r²SCAN gives half-Heusler ThPtSn a formation energy per atom of -1.19 eV atom⁻¹.
PBE gives Ga4Al2P3Sb3 (space group P-4m2) (-1.2% uniaxial strain along [110]) a ⟨ε⊥⟩ of 0.373 %.
EAM (force field) predicts that Co1 Cu2 Ti1 (space group P4mm, No. 99) (under 6 GPa) (remark: doubtful: it relaxed to a cell whose proportions differ from the given one's by over 8%) has a mean atomic volume of 12.6 Å^3/atom.
PET-OMat-S (machine-learned potential) predicts that Al4 Co3 Ni1 (space group R3, No. 146) has a VRH shear modulus G of 68.50 GPa, a Hill Young's modulus EH of 179.2 GPa, a second-order elastic constant C11 of 241.1 GPa, a second-order elastic constant C12 of 113.2 GPa, a second-order elastic constant C13 of 110.5 GPa and a second-order elastic constant C33 of 249.7 GPa.
r²SCAN predicts that Ga2AlP2Sb (space group P3m1) has a bulk modulus of 74 GPa.
SCAN predicts that Ge1 Si1 (space group Ama2, No. 40) (under uniaxial strain of +1.6% in the [100] direction) has a computed Eg (direct) of 0.619 eV.
EAM (force field) gives W2 Zr1 (space group Fd-3m, No. 227) (-3.6% biaxial strain parallel to (001), zero out-of-plane strain) (remark: without LO-TO splitting) an ω_max(Γ) of 304 cm-1.
MACE-MPA-0+D3(BJ) (machine-learned potential) gives anatase-type SnO2 (space group I41/amd) a mean atomic volume of 13.8 Å^3/atom. In experiments on SnO2 (P42/mnm), the volume is 11.92 Å³/atom (diffraction).
HSE06@PBE gives AlB3N2P2 (space group Cm) a computed band gap of 1.65 eV.
r2SCAN+D3(BJ)-ATM predicts that β-cristobalite-type germanium dioxide (space group I-42d, No. 122) has a computed band gap of 4.58 eV. Experimentally, GeO2 (rutile, P42/mnm) has a band gap of 4.68 eV.
PET-OMat-S (machine-learned potential) predicts that Ir1 Ni3 Si2 (space group P-3m1, No. 164) has a second-order elastic constant C44 of 59.78 GPa.
MACE-MPA-0 (machine-learned potential) gives N5 Ta4 V1 (space group P-6m2, No. 187) (-1.6% equibiaxial strain in (0001)) a strain-induced change in total energy of 12.11 meV atom⁻¹ and an average in-plane normal stress (+ tensile, − compressive) of -11.69 GPa.
r²SCAN gives Cd6 S3 Se2 Te1 (space group Cm, No. 8) a computed Eg (direct) of 0.987 eV.
PBEsol gives YCu2GaO4 (space group P-3m1) (on the lattice of ScCu2GaO4) a bulk modulus of 197 GPa.
GFN1-xTB (tight binding) predicts that Nb1 S3 Se1 W1 (space group P3m1, No. 156) has a mean atomic volume of 17.0 Å^3/atom.
r2SCAN+rVV10 gives PbZnO2 (space group P4mm) a mean atomic volume of 16.1 Å^3/atom.